First-principles data

C₂₄H₁₈N₆ (#2), pressurized to 1 GPa by r2SCAN+D3(BJ) → average volume per atom 9 Å³ per atom [observed: C24H18N6 (P-1) at ambient pressure: volume = 10.20 Å³/atom (298 K, diffraction)]
In5BiSe4 (Immm) by PBEsol → average volume per atom 26 Å³ per atom
IrPt (I41/amd) by PBEsol → near-Fermi-level density of states (DOS, window half-width ≈ 0.2 eV) 1.145 states/eV per atom, Fermi-surface average of vF 4.481 10⁵ m/s, isotropic shear modulus μ (Hill approximation) 154.8 GPa, Young's modulus (Voigt–Reuss–Hill average) 402.8 GPa, C11 501.8 GPa, C12 258.9 GPa
InSnCrF₆ (#143) by rVV10 → lowest optical phonon frequency at Γ (imaginary shown as negative) 54.72 1/cm